Within rVV10, Pb2ZnO2Cl2 in C2/m (remark: without LO-TO splitting) is found to have a highest Γ-point phonon frequency of 576 cm^-1. La3Bi6SbAs2 in C2/m ((010) in-plane biaxial strain of +0.5%) was studied in PBEsol (remark: without LO-TO splitting), where its highest Γ-point phonon frequency equals 139 cm^-1. Within r2SCAN, Hf4CN in Cmmm is found to have a N(E) within ~0.2 eV of EF of 0.416 states/eV per atom. Hf2Nb2NiPd in P4mm was studied in rSCAN (remark: doubtful: it includes the strain energy of another functional's geometry), where its alloy formation enthalpy from the P4/nmm parent compounds HfNbPd and HfNbNi equals 8.739 meV per atom. SrAg2GeS2Se2 in C2 was studied in HSE06, where its calculated minimum direct band gap equals 1.383 eV and its orientationally averaged effective hole mass (harmonic average) equals 0.381 m0. TiAl2Si in Cmcm (keeping the ZrAl2Si lattice) was studied in PBEsol, where its N(E) within ~0.2 eV of EF equals 0.339 states/eV per atom. Within PBEsol, NbTiGe in P-62m (remark: doubtful: the average over energy may be far from the value at the Fermi level itself, and can even change the other way) is found to have a N(E) within ~0.2 eV of EF of 0.762 states/eV per atom. Within PBEsol, LaPbSbO6 in P312 is found to have a calculated minimum direct band gap of 2.318 eV. BaIn2 in P6/mmm was studied in optB88-vdW, where its N(E) within ~0.2 eV of EF equals 0.859 states/eV per atom and its Fermi velocity averaged over the Fermi surface equals 3.218 10⁵ m/s. zinc-blende indium phosphide in F-43m (uniaxial strain ∥ [110]: +2.4%, transverse dimensions constant) was studied in r2SCAN, where its average nearest-neighbour interatomic distance equals 2.570 Å, its shortest In–neighbor distance in the first coordination shell equals 2.570 Å and its largest In–ligand distance in the first coordination shell equals 2.587 Å. Within PET-MAD-S 1.6+D3(BJ) (machine-learned potential), RbSnAlF6 in P1 (remark: doubtful) is found to have a V/N of 15.1 A^3/atom. ZrGa2Ge in P4/mmm was studied in LDA (remark: doubtful), where its Fermi velocity averaged over the Fermi surface equals 6.914 10⁵ m/s. Mg2PN3 in Cmc21 was studied in N12, where its V/N equals 10.5 A^3/atom. In experiments on it, the volume is 10.87 Å³/atom (diffraction). Within optPBE-vdW, Mg4SbPN6 in Cm is found to have a heat of formation of -0.77 eV atom⁻¹. Within HSE06, TiSiC2 in P3m1 (-3% uniaxial strain along [0001]) is found to have a unit-cell parameter a of 3.255 Å, a unit-cell parameter c of 4.952 Å, a crystal density of 3.654 g/cm³, an average nearest-neighbour interatomic distance of 1.904 Å, a shortest Ti–neighbor distance in the first coordination shell of 1.953 Å and a largest Ti–ligand distance in the first coordination shell of 2.090 Å. Zn2Hg3STe4 in Cm was studied in MACE-MPA-0 (machine-learned potential), where its heat of formation equals -0.30 eV atom⁻¹. Within PBEsol, Ca2AuCuP2 in P-6m2 ((10-10) in-plane biaxial strain of +1%) is found to have a calculated energy band gap of 0.00 eV. Within r2SCAN+rVV10, Sn3S4Se2 in P3m1 is found to have a heat of formation of -0.54 eV atom⁻¹. Pt3TeS5 in Cm (uniaxial strain ∥ [010]: +3%, transverse dimensions constant) was studied in r2SCAN+D3(BJ), where its average nearest-neighbour interatomic distance equals 2.421 Å, its shortest Pt–neighbor distance in the first coordination shell equals 2.364 Å and its largest Pt–ligand distance in the first coordination shell equals 2.633 Å. Within LDA, CsCaScF6 in P-6 (remark: doubtful: it includes the strain energy of another functional's geometry) is found to have a heat of formation of -3.83 eV atom⁻¹. In6NP4As in R3 ((0001) in-plane biaxial strain of +2%) was studied in GFN1-xTB (tight binding), where its lowest optical-branch frequency at the BZ center (negative for an imaginary mode) equals 43.66 cm^-1. Within PBEsol, monoclinic silver carbonate is found to have a calculated minimum direct band gap of 1.165 eV. Within HSE06, MgGa5 in P-62m is found to have a heat of formation of 0.02 eV atom⁻¹. NiZnGa in P42/mmc was studied in LDA, where its heat of formation equals -0.30 eV atom⁻¹. cadmium silicon phosphide chalcopyrite (+2.4% strain applied along the [110] axis) was studied in PBEsol, where its lowest optical-branch frequency at the BZ center (negative for an imaginary mode) equals 64.01 cm^-1. Within PBEsol, Sc3PdGa3Ge2 in P-62m is found to have a lowest optical-branch frequency at the BZ center (negative for an imaginary mode) of 95.51 cm^-1, a phonon-limited basal-plane resistivity at 300 K of 45.78 μΩ cm, a c-axis electron-phonon resistivity at 300 K of 69.73 μΩ cm, an electron-phonon coupling parameter of 0.437 and an electronic mean free path ℓ at 300 K of 4.710 nm. Within PET-OMat-S+D3(BJ) (machine-learned potential), V2O5 (vanadium pentoxide) in P-1 is found to have a V/N of 13.2 A^3/atom. When V2O5 (Pmmn) is measured, the volume is 12.80 Å³/atom (292 K, diffraction). Within MACE-MPA-0 (machine-learned potential), YNb2Ni2 in I4/mmm is found to have a V/N of 18.0 A^3/atom. Within HSE06, Ti2WNi in Fm-3m (+1% uniaxial strain along [001]) is found to have a calculated energy band gap of 0.00 eV. Au2SbTe in Amm2 was studied in MACE-MPA-0 (machine-learned potential), where its lowest optical-branch frequency at the BZ center (negative for an imaginary mode) equals 50.24 cm^-1. Within rSCAN, BeZnGeSiAs4 in I-4 is found to have a calculated energy band gap of 0.95 eV. Within PBEsol, Al3As2Sb in I-4m2 is found to have a bulk modulus B0 of 65 GPa.